Calculated properties

DFT (PBEsol) run on Mn3Ni2Si [Fd-3m], +0.5% biaxial strain in the (001) plane finished: density of states within about 0.4 eV of the Fermi level = 0.748 states/eV per atom, spin polarisation near the Fermi level = -23.91 %, largest spin moment on one atom = 3.237 μB, energy relative to the unstrained cell = 0.485 meV/atom, mean in-plane stress, positive in tension = 1.469 GPa
DFT (PBE) run on ordered CdSe0.5Te0.5 [P3m1, trigonal], biaxially strained by +1.5% in the (0001) plane finished: lowest optical phonon at the zone centre (negative if imaginary) = 31.35 cm⁻¹
DFT (PBE) run on PdFeZn2 [P4/mmm, tetragonal] finished: density of states within about 0.2 eV of the Fermi level = 0.483 states/eV per atom, mean Fermi velocity = 4.713 10⁵ m/s, spin polarisation near the Fermi level = -46.74 %, largest spin moment on one atom = 2.341 μB
DFT (PBE) run on Ir2CoAl3 [C2/m, monoclinic], +2.4% [010] uniaxial strain (remark: doubtful) finished: density of states within about 0.4 eV of the Fermi level = 0.332 states/eV per atom, spin polarisation near the Fermi level = 19.13 %
DFT (PBEsol) run on Ru2Co2NiSi10 [R3m], +3% biaxial strain in the (0001) plane finished: density of states within about 0.4 eV of the Fermi level = 0.408 states/eV per atom, energy relative to the unstrained cell = 19.71 meV/atom, mean in-plane stress, positive in tension = 6.869 GPa
DFT (PBE) run on Heusler MnCo2Sb [Fm-3m, cubic] finished: net moment = 1.51 μB per atom
AM05 run on CsLiCrO4 [F-43m, cubic] finished: lowest optical phonon at the zone centre (negative if imaginary) = -68.65 cm⁻¹
DFT (PBE) run on ordered Ba0.5Ca0.5CdO2 [P4/mmm, tetragonal] finished: volume = 16.7 Å³ per atom
DFT (PBEsol) run on BaMnSb2 [I4/mmm, tetragonal], uniaxial ε_[001] = +1.5%, ε⊥ = 0 finished: net moment = 0.00 μB per atom
DFT (PBE) run on CoSnS3 [R3c, rhombohedral], ferromagnetic (0001) sheets with alternating magnetization finished: density of states within about 0.2 eV of the Fermi level = 0.539 states/eV per atom, largest spin moment on one atom = 0.000 μB, energy relative to the ferromagnetic start = 43.08 meV per Co atom
DFT (PBEsol) run on ordered In0.125Ga0.75Al0.125N [Pm, monoclinic], biaxially strained by +1% in the (010) plane finished: calculated smallest direct gap = 1.305 eV
PBE+D3(BJ) run on LiBO2 [I-42d, tetragonal] finished: volume = 7.2 Å³ per atom [measured: LiBO2 (P21/c): volume 9.26 Å³/atom (diffraction)]
HSE06@PBE run on Hf2PtS5Se, atomically thin sheet, uniaxial strain εyy = +1%, y in-plane and ⊥ shortest lattice vector finished: calculated smallest direct gap = 2.102 eV
hybrid DFT (HSE06) run on Sc2GeSiO7 [Cm, monoclinic], (001) biaxial strain, ε∥ = +1.6%, ε⊥ = 0 finished: calculated band gap = 6.35 eV
DFT (r2SCAN) run on Hf6O [P-31c], +2% biaxial strain in the (0001) plane finished: volume = 20.0 Å³ per atom
DFT (PBE) run on SrBeTiPb2 [P4/nmm], +0.75% biaxial strain in the (001) plane (remark: doubtful) finished: net moment = 0.00 μB per atom
PET-OMat-S (machine-learned potential) run on TiTa8AlC6 [P-6m2, hexagonal] finished: volume = 13.1 Å³ per atom
revPBE+D3(BJ) run on InAlPSb [Pmm2], +2% biaxial strain in the (001) plane (remark: without LO-TO splitting) finished: top optical phonon = 371 cm⁻¹
DFT (PBEsol) run on TaNbO5 [P2/m, monoclinic], biaxially strained by +1.5% in the (001) plane finished: longest distance from O to its first shell of neighbours = 2.168 Å, strain normal to the (001) plane = -1.387 %
SevenNet-l3i5 (machine-learned potential) run on Ta2MoN3 [P-6m2, hexagonal] finished: volume = 10.7 Å³ per atom
DFT (r2SCAN) run on antifluorite K2ReBr6 [Fm-3m], -1.2% biaxial strain in the (001) plane (remark: not the ground state) finished: net moment = 0.33 μB per atom
PET-MAD-S 1.6 (machine-learned potential) run on AgInCuSn [Pm, monoclinic] finished: shear modulus (Hill average) = 12.11 GPa, Young's modulus (Hill average) = 34.21 GPa, Poisson's ratio (Hill average) = 0.412, longitudinal speed of sound in a polycrystal = 3.123 km/s, transverse speed of sound in a polycrystal = 1.206 km/s, elastic Debye temperature = 149.5 K
PBEsol+U run on ordered Ba0.5Ca0.5TiO3 [P4mm, tetragonal] finished: calculated smallest direct gap = 2.933 eV
DFT (PBEsol) run on LiCrS2 [C2/m, monoclinic] finished: net moment = 0.00 μB per atom